Highest zone-center phonon (calculated without LO-TO splitting): theory against experiment

monoclinic Li2MnO3. In the lab it is 615 cm⁻¹ (monoclinic layered, powder, Raman spectroscopy) and 603 cm⁻¹ (monoclinic layered, powder, 300 K, micro-Raman). Calculations give 647 cm⁻¹ with r2SCAN+U.

TaP (I41md). In the lab it is 411 cm⁻¹ (single crystal, Raman at room temperature) and 410.9 cm⁻¹ (non-centrosymmetric body-centred tetragonal (NbAs type), single crystal, 300 K, polarized micro-Raman). Calculations give 402.9 cm⁻¹ with optB88-vdW, 411 cm⁻¹ with r2SCAN, 327.6 cm⁻¹ with SevenNet-l3i5 (machine-learned potential), 416.5 cm⁻¹ with HSE06 and 414.6 cm⁻¹ with LDA.

CsAgPSe3 (P21/c). Experiment gives 452 cm⁻¹ (powder, far-infrared absorption in a CsI pellet). Calculations give 457 cm⁻¹ with r2SCAN+rVV10.

CClN (Pmmn). Experiment gives 2210 cm⁻¹ (polycrystal, 78 K, Raman). Calculations give 2214 cm⁻¹ with PBEsol+D3(BJ), 2238 cm⁻¹ with PET-OMat-S+D3(BJ) (machine-learned potential), 2265 cm⁻¹ with r2SCAN+D3(BJ), 2219 cm⁻¹ with PET-OMAD-S+D3(BJ) (machine-learned potential) and 2238 cm⁻¹ with LDA.